DFT results

intermetallic Co3Ni4 (space group R3) | MEAM (force field) | bulk modulus K 201 GPa
intermetallic Cu2NiAl3 (space group P4/mmm) | DFT (PBEsol) | bulk modulus K 145 GPa
Cs4BeAs2 (cesium beryllium arsenide) (space group R-3m) | SevenNet-0 (machine-learned potential) | bulk modulus K 14 GPa
Sb (space group Pm-3m) | DFT (PBEsol) | bulk modulus K 63 GPa [observed: Sb (R-3m): bulk modulus = 42 GPa (298 K)]
intermetallic FePt4Co4 (space group I4/mmm) | PET-OMat-S (machine-learned potential) | bulk modulus K 124 GPa
LaCdPTe (space group R-3m) | DFT (PBEsol) | bulk modulus K 28 GPa
Ta2Cd (space group Fmmm) | r2SCAN meta-GGA | bulk modulus K 155 GPa
intermetallic MgZrPd2 (space group P6_3/mmc) | HSE03 | bulk modulus K 126 GPa
intermetallic Hf3RhNi2Al3 (space group P-62m) | r2SCAN meta-GGA | bulk modulus K 160 GPa
intermetallic Nb3Co2Al3 (space group P-62m) | PET-OMat-S (machine-learned potential) | bulk modulus K 155 GPa
fergusonite YNbO4 (space group C2/c) | DFT (PBEsol) | bulk modulus K 154 GPa
intermetallic Ag2Ni5 (space group I4/mmm) | DFT (PBEsol) | bulk modulus K 180 GPa
Cu2CdGeS4 (space group Aem2) | PET-MAD-S 1.6 (machine-learned potential) | bulk modulus K 70 GPa
Fe3Co4Si (iron cobalt silicide) (space group I4/mmm) | PET-OMat-S (machine-learned potential) | bulk modulus K 180 GPa
AuCd2AlTe4 (gold cadmium aluminum telluride) (space group I-42m) | DFT (PBEsol) | bulk modulus K 48 GPa
Ta6S (tantalum sulfide) (space group P-1) | SevenNet-l3i5 (machine-learned potential) | bulk modulus K 197 GPa
intermetallic ZrPd (space group P4/nmm), on the lattice of NbPd | HSE06 hybrid DFT | bulk modulus K 218 GPa
Ga3AlBSb5 (space group R3m) | PET-OMat-S (machine-learned potential) | bulk modulus K 51 GPa
intermetallic Ta3Au (space group Cmmm), at 8 GPa | EAM (force field) (remark: doubtful: it relaxed to a cell whose proportions differ from the given one's by over 8%) | bulk modulus K 197 GPa
SnS (tin sulfide) (space group P2_1/m) | r2SCAN+rVV10 | bulk modulus K 33 GPa [observed: SnS (Pnma): bulk modulus = 38.68 GPa (polycrystal, 97% dense, ultrasonic speeds)]
Np (space group P4/nmm) | r2SCAN meta-GGA | bulk modulus K 198 GPa [observed: Np (α, Pnma): bulk modulus = 118 GPa (298 K, high-pressure X-ray diffraction)]
RhSbS (space group Pmn2_1) | PET-MAD-S 1.6 (machine-learned potential) | bulk modulus K 123 GPa
intermetallic ScAuPd4 (space group F-43m), on the lattice of ErAuPd4 | r2SCAN meta-GGA | bulk modulus K 127 GPa
Cd4S2SeTe (space group R3m) | PET-OMat-S (machine-learned potential) | bulk modulus K 60 GPa